Task: estimate the hybrid DFT (HSE06) result for ZrTi2NbN4 (space group P4/mmm) (remark: doubtful: it includes the strain energy of another functional's geometry).
Answer: energy of formation -1.59 eV per atom

Q: What does HISS give for MgCdSc8Zr2 (space group I4/mmm)?
A: The density of states within about 0.4 eV of the Fermi level is 0.963 states/eV per atom and the energy of mixing from MgSc4Zr and CdSc4Zr in the P4/mmm structure is -6.206 meV/atom.

In the lab, LaAlO3 (R-3c) shows a band gap of 5.6 eV (single crystal, optical measurement).
Q: What does DFT-PBEsol give for rhombohedral perovskite lanthanum aluminate?
A: The theoretical band gap is 3.94 eV.

Task: estimate the MACE-MPA-0 (machine-learned potential) result for hexagonal Ca$_{2}$PdZnP$_{2}$ (space group P$\bar{6}$m2).
Answer: volume 20.2 Å³ per atom

In the lab, NiSi2 (Fm-3m) shows a formation enthalpy of -20.85 kcal/mol (298 K).
Task: estimate the PET-OMat-S (machine-learned potential) result for tetragonal nickel disilicide (NiSi$_{2}$) (space group P4/mmm).
Answer: energy of formation -0.18 eV per atom

Q: What does DFT (r2SCAN) give for monoclinic Ra$_{2}$AsPH$_{2}$ (space group Pm) (remark: doubtful)?
A: The static permittivity is 13.9.

Q: What does SevenNet-l3i5 (machine-learned potential) give for hexagonal Ga$_{2}$Sb (space group P6$_{3}$/mmc)?
A: The highest zone-centre vibration of the computed cell is 99.23 cm⁻¹.

Q: What does DFT (LDA) give for tetragonal HfAg (space group P4/nmm)?
A: The volume is 18.0 Å³ per atom.

Task: estimate the vdW-DF2 result for cubic LaPt$_{4}$Pd (space group F$\bar{4}$3m).
Answer: density of states within about 0.2 eV of the Fermi level 0.543 states/eV per atom

Task: estimate the DFT-PBEsol result for hexagonal RhCuAl$_{2}$ (space group P6$_{3}$mc).
Answer: lowest optical phonon at the zone centre (negative if imaginary) 76.58 cm⁻¹, resistivity from phonons at 300 K (in the basal plane) 10.26 μΩ cm, resistivity from phonons at 300 K (along c) 15.27 μΩ cm, electron-phonon coupling constant λ 0.370 and electrons' mean free path at 300 K 9.156 nm

Q: What does DFT (r2SCAN) give for tetragonal Ti$_{2}$GaSb$_{3}$ (space group P$\bar{4}$m2)?
A: The density of states within about 0.2 eV of the Fermi level is 0.436 states/eV per atom.

Q: What does DFT (r2SCAN) give for rhombohedral Pb$_{2}$CdSn$_{2}$S$_{5}$ (space group R$\bar{3}$m) (+1.5% isotropic strain within the (0001) plane) (remark: without LO-TO splitting)?
A: The top optical phonon is 237 cm⁻¹.

Q: What does MACE-MPA-0 (machine-learned potential) give for orthorhombic Cu$_{2}$CdPbS$_{2}$Te$_{2}$ (space group Fmm2) (under an applied pressure of 2 GPa)?
A: The volume is 26.2 Å³ per atom.

Q: What does DFT (r2SCAN) give for tetragonal PbSnSe$_{2}$ (space group P4/mmm)?
A: The energy of formation is -0.54 eV per atom.

Task: estimate the DFT-PBEsol result for tetragonal CdNiOS (space group P4/nmm).
Answer: bulk modulus 90 GPa

Task: estimate the DFT-PBEsol result for YPd2Sn (space group Fm-3m) (at 2.5 GPa).
Answer: lowest optical phonon at the zone centre (negative if imaginary) 72.77 cm⁻¹ and electrons' mean free path at 300 K 2.353 nm

Q: What does rev-vdW-DF2 give for tetragonal ScNaF$_{4}$ (space group P4/mmm)?
A: The theoretical band gap is 5.08 eV.

Task: estimate the hybrid DFT (HSE06) result for rhombohedral Ta$_{2}$ZnC (space group R$\bar{3}$m).
Answer: lowest optical phonon at the zone centre (negative if imaginary) 114.8 cm⁻¹

Q: What does DFT (r2SCAN) give for orthorhombic ZrZn$_{5}$ (space group Cmmm)?
A: The density of states within about 0.2 eV of the Fermi level is 0.354 states/eV per atom.

Task: estimate the hybrid DFT (HSE06) result for monoclinic ordered CdSiP$_{0.5}$Sb$_{0.5}$As (space group C2) (+2% [010] uniaxial strain, lateral dimensions fixed).
Answer: mean distance to the nearest neighbour 2.419 Å, shortest distance from Cd to its first shell of neighbours 2.585 Å and longest distance from Cd to its first shell of neighbours 2.819 Å

Task: estimate the DFT-PBEsol result for orthorhombic Cu$_{2}$MnZrTe$_{4}$ (space group Fmm2).
Answer: energy of formation -0.16 eV per atom

Q: What does hybrid DFT (HSE06) give for tetragonal CaNbP (space group P4/nmm) (keeping the CaZrP lattice)?
A: The theoretical band gap is 0.00 eV.

Task: estimate the PET-OMat-S+D3(BJ) (machine-learned potential) result for monoclinic zirconium molybdate (ZrMo$_{2}$O$_{8}$) (space group C2/m) ([100]–[010] shear strain: +2.25%).
Answer: lowest optical phonon at the zone centre (negative if imaginary) 69.00 cm⁻¹

As measured, NiTi (P21/m) has a volume of 13.68 Å³/atom (diffraction).
Task: estimate the MS-PBEl result for B19′ NiTi.
Answer: volume 13.6 Å³ per atom

Task: estimate the DFT (r2SCAN) result for Be2Zn3SSe4 (space group R3m).
Answer: static permittivity 8.6

Q: What does PBEsol+DMFT give for cubic cupric oxide (CuO) (space group F$\bar{4}$3m) (-1.2% strain applied along the [110] axis)?
A: The largest lasting moment of a d shell in the paramagnet is 0.934 μB and the largest instantaneous moment of a d shell is 0.972 μB.

Task: estimate the DFT (r2SCAN) result for monoclinic ordered Sn$_{0.75}$Ge$_{0.25}$Se$_{2}$ (space group C2).
Answer: theoretical band gap 1.79 eV

Q: What does MACE-MPA-0 (machine-learned potential) give for TiIrCu2 (space group P4/nmm)?
A: The energy of formation is -0.33 eV per atom.

Task: estimate the DFT-PBEsol result for hexagonal ScCuSi (space group P6$_{3}$/mmc) (-1.6% isotropic strain within the (0001) plane) (remark: without LO-TO splitting).
Answer: top optical phonon 389 cm⁻¹

Q: What does DFT (r2SCAN) give for trigonal ordered BeHg$_{0.5}$Zn$_{0.5}$Te$_{2}$ (space group P3m1)?
A: The hole mass (harmonic mean over directions) is 0.303 m_e.

Task: estimate the DFT (r2SCAN) result for CsRbK2I4 (space group P2/m) (at 1 GPa).
Answer: longest distance from Cs to its first shell of neighbours 3.722 Å and change in volume -7.149 %

Q: What does DFT (LDA) give for tetragonal Co$_{2}$HfSi$_{2}$ (space group I4/mmm) (+1.5% isotropic strain within the (100) plane)?
A: The theoretical band gap is 0.00 eV.